| crystal | space group | functional | volume [Å^3/atom] | expt. |
|---|---|---|---|---|
| Na4BiO4Cl | C2/m | HSE06+D3 | 14.1 | - |
| copper chromium diselenide | R3m | PBE | 19.4 | volume 18.89 Å³/atom (diffraction) |